crystal	symmetry	case	functional	remark	calculated direct band gap [eV]	observed
ruthenium sulfide RuS₂	Pnnm, no. 58	-	PBE	-	1.364	RuS2 (Pa-3): smallest direct gap = 1.85 eV
CdZnW2O8	P2	-2% biaxial strain in the (001) plane	PBE0@PBE	-	5.401	-
HfTiSe4	-	sheet, +4% uniaxial strain along a shortest lattice vector, other dimensions held	PBE	doubtful: the gap is so narrow that the bands may be crossed or inverted	0.037	-
hafnium zirconium selenide Hf₂ZrSe₆	P3̄1m, no. 162	-	HSE06	-	1.931	-
ordered ZnS₀.₅Se₀.₅	R3m, no. 160	uniaxially strained by +2.4% along [0001], zero transverse strain	r2SCAN	-	1.928	-
Zn3CdS3Se	Amm2	-	HSE06	-	2.085	-
Si3GeSn2	P3m1	-	HSE06	-	0.291	-
1T-HfSe₂	-	[112̄0] axis strained uniaxially by +1.6%	GW (G0W0@PBE)	-	2.014	unstrained HfSe2 (1T, P-3m1): smallest direct gap = 2.02 eV (reflectivity)
t-HfO₂	-	biaxial ε∥ = +1.6%, (001) plane	PBE0@PBE	-	7.079	unstrained HfO2 (phase not stated): smallest direct gap = 5.9 eV
ordered W₀.₂₅Mo₀.₇₅SeTe	Imm2, no. 44	biaxial ε∥ = +1.5%, (010) plane	rVV10	-	0.932	-
ordered Mg₀.₅Zn₀.₅SiN₂	Pc, no. 7	sheared by +5.4% between the [010] and [001] axes	HSE06@PBE	-	5.177	-
O₄SiZr	Cmc2₁, no. 36	-	PBE	-	4.974	-